Benchmark for C6H4BO2Cl (C2/c)

Volume: calculated: r2SCAN+rVV10 10.94 Å³/atom | experiment: 11.58 Å³/atom (120 K, diffraction)